Computed values

ZnHg4Se2Te3 (space group I-4m2) by LDA → formation energy -0.2 eV/atom
Rh-Ru-Al compound RhRuAl (space group Fmmm, #69) by PBEsol → formation energy -0.2 eV/atom
YGaSnSi (yttrium gallium tin silicide) (space group P4/mmm, #123) by SevenNet-l3i5 (machine-learned potential) → shear modulus (Hill average) 9.67 GPa, Young's modulus (Hill average) 27.45 GPa, elastic constant C11 76.09 GPa, elastic constant C12 54.70 GPa, elastic constant C13 44.19 GPa, elastic constant C33 71.52 GPa
Ti-Ni-Ga compound Ti3Ni2Ga3 (space group P-62m, #189) by r2SCAN → density 6.761 g/cm³, mean distance to the nearest neighbour 2.536 Å, lattice constant a 6.602 Å, lattice constant c 3.059 Å, mean distance from the Ni site to its 11 nearest neighbours 2.629 Å
LiCa2CuO4 (lithium calcium copper oxide) (space group P4/mmm, #123) by MACE-MPA-0 (machine-learned potential) (remark: without LO-TO splitting) → highest zone-center phonon 626 cm-1
NiGe2 (nickel digermanide) (space group Fm-3m, #225) by PET-OMat-S (machine-learned potential) → lowest optical phonon at the zone centre (negative if imaginary) 172.9 cm⁻¹
ordered InAs0.25Sb0.75 (space group I222, #23) by MS-B86bl → density of states within about 0.2 eV of the Fermi level 0.403 states/eV per atom
ordered In0.5Al0.5P (space group P3m1, #156), on the lattice of InAlAs2 by PBEsol → electron effective mass 0.09 m_e
ordered Ta0.5Nb0.5S2 (space group P-3m1, #164), +1% biaxial strain in the (0001) plane by r2SCAN → theoretical band gap 0.0 eV
D019 WCo3 (space group P63/mmc) by HSEsol (remark: doubtful) → volume 11 Å³/atom [expt.: volume 11.69 Å³/atom (diffraction)]
Ta3In2Te6 (space group R32) by r2SCAN → lowest optical phonon at the zone centre (negative if imaginary) 25.90 cm⁻¹
YGaGe (yttrium gallium germanide) (space group P63/mmc, #194), on the lattice of YSiGe by HSE06 (remark: doubtful) → density of states within about 0.2 eV of the Fermi level 0.169 states/eV per atom
CdO (cadmium monoxide) (space group P3m1, #156) by r2SCAN → density 6.455 g/cm³, mean distance to the nearest neighbour 2.204 Å, lattice constant a 3.618 Å, lattice constant c 14.57 Å, mean distance from the Cd site to its 4 nearest neighbours 2.206 Å [expt.: CdO (cubic, Fm-3m): density 8.192 g/cm³]
YRu3AlSb (space group P-6m2) by AM05 (remark: doubtful) → density of states within about 0.2 eV of the Fermi level 0.998 states/eV per atom
PbIn2Cl2Br2 (space group C2/m, #12), +2.4% biaxial strain in the (001) plane by rVV10 (remark: doubtful) → hole mass (harmonic mean over directions) 0.718 m_e
NbGe2 (niobium digermanide) (space group I4/mmm, #139), +1.5% biaxial strain in the (001) plane by r2SCAN → density of states within about 0.2 eV of the Fermi level 0.310 states/eV per atom, mean Fermi velocity 7.230 10⁵ m/s, energy relative to the unstrained cell 7.347 meV/atom, mean in-plane stress, positive in tension 4.644 GPa
La3Au3AsP2H3 (space group R3) by SCAN → electron effective mass 0.49 m_e
Ru-Co-Al compound RuCoAl2 (space group P4/mmm, #123) by PBEsol+DMFT → theoretical band gap 0.0 eV
C16H8N2 (space group P-1, #2), at 2 GPa by rVV10 → volume 9 Å³/atom [expt.: C16H8N2 (P-1) at ambient pressure: volume 10.38 Å³/atom (103 K, diffraction)]
MgPd2Ag (space group P4/mmm) by MACE-MPA-0 (machine-learned potential) → shear modulus (Hill average) 41.64 GPa, Young's modulus (Hill average) 110.6 GPa, elastic constant C11 154.0 GPa, elastic constant C12 70.37 GPa, elastic constant C13 98.57 GPa, elastic constant C33 125.0 GPa
RaCrS2 (radium chromium sulfide) (space group P4/nmm, #129), +4.5% biaxial strain in the (001) plane by HSE06 (remark: doubtful) → theoretical band gap 0.8 eV
Li6PSe5Cl (space group F-43m) by LDA → formation energy -0.9 eV/atom
Ni-Ag-Al compound NiAg4Al5 (space group P3m1, #156), -3% biaxial strain in the (0001) plane by TPSS → density of states within about 0.2 eV of the Fermi level 0.361 states/eV per atom
NaCd2InSe4 (sodium cadmium indium selenide) (space group I-42m, #121), on the lattice of AgCd2InSe4 by PBEsol → bulk modulus 51 GPa
BaPbCl (space group R-3m) by SevenNet-0+D3(BJ) (machine-learned potential) → formation energy -1.6 eV/atom
CrTi2NbN4 (space group C2/m) by MACE-MPA-0 (machine-learned potential) (remark: without LO-TO splitting) → highest zone-center phonon 526 cm-1
RuIrCuZn (space group F-43m) by PBEsol → density 13.23 g/cm³, mean distance to the nearest neighbour 2.582 Å, lattice constant a 5.963 Å, mean distance from the Ru site to its 8 nearest neighbours 2.582 Å
C5H7N11O6 (space group P-1, #2) by vdW-DF-cx (remark: doubtful) → hole mass (harmonic mean over directions) 5.334 m_e
Sr3Al2O6 (tristrontium aluminate) (space group I4/mmm, #139), +2.4% biaxial strain in the (100) plane, other dimensions held by LDA → electron effective mass 0.49 m_e
ordered Zr0.5Ti0.5PtSi (space group P-4m2, #115) by r2SCAN → elastic Debye temperature 362.1 K
Fe-Al-Sn compound FeAlSn (space group I4mm, #107) by LAK → theoretical band gap 0.0 eV
Nb-Mo-Co compound Nb2MoCo (space group P4/mmm, #123) by SCAN+rVV10 → volume 16 Å³/atom